Simulation summary

- boron nitride (P-6m2, no. 187): GFN1-xTB (tight binding) average volume per atom 9.3 Å³/atom [observed: BN (F-43m): volume 5.91 Å³/atom (diffraction)]
- Sn2Ge3SiN8 (Cm, no. 8): PW91 harmonic mean of the directional hole effective masses 0.846 mₑ
- TiCoSi (P-62m, no. 189), -3.6% biaxial strain parallel to (11-20), zero out-of-plane strain: DFT (PBE) average nearest-neighbor distance 2.348 Å, minimum distance from Ti to its nearest neighbors 2.491 Å, longest Ti–X distance (X = first-shell neighbor) 3.090 Å
- Cu2InGaO4 (C2/m, no. 12): MACE-MPA-0 (machine-learned potential) average volume per atom 12.9 Å³/atom
- K2Li8TaNbO10 (P1), -0.8% biaxial strain in the (010) plane: r2SCAN meta-GGA harmonic mean of the directional hole effective masses 2.041 mₑ
- Mg2Fe2OF6 (Fd-3m, no. 227): PBE+U average volume per atom 11.8 Å³/atom
- W6Co4Ni2C (Fd-3m): DFT (PBE) average volume per atom 12.4 Å³/atom
- AgBiO2 (R-3m, no. 166), biaxially strained by +1.5% in the (0001) plane: PET-MAD-S 1.6+D3(BJ) (machine-learned potential) average volume per atom 18.5 Å³/atom
- AlGa5P6 (Cm, no. 8): DFT (PBEsol) average volume per atom 20.2 Å³/atom
- 2H-silicon carbide (P63mc, no. 186), biaxially strained by -1.5% in the (10-10) plane: Vashishta (force field) average volume per atom 10.0 Å³/atom [observed: unstrained SiC (P63mc): volume 10.34 Å³/atom (diffraction)]
- KCu3VS4 (P-43m, no. 215): revPBE average volume per atom 22.8 Å³/atom
- Nb6PtAu (Pm-3, no. 200): r2SCAN meta-GGA unit-cell parameter a 5.191 Å, theoretical density 11.27 g cm⁻³, average nearest-neighbor distance 2.639 Å, minimum distance from Pt to its nearest neighbors 2.892 Å, longest Pt–X distance (X = first-shell neighbor) 2.892 Å
- La2TiGaO6 (P4/mmm, no. 123), under 20 GPa: DFT (PBEsol) change in cell volume -8.148 %
- Be12Pt (I4/mmm): PET-OMat-S (machine-learned potential) elastic modulus C44 17.68 GPa
- In2CO (Fd-3m, no. 227): DFT (PBE) (remark: doubtful) density of states within about 0.4 eV of the Fermi energy 0.226 states/eV per atom
- orthorhombic LaYO3 (Pnma), started as Pnma: r2SCAN meta-GGA relative total energy (Cm phase taken as zero) -29.21 meV atom⁻¹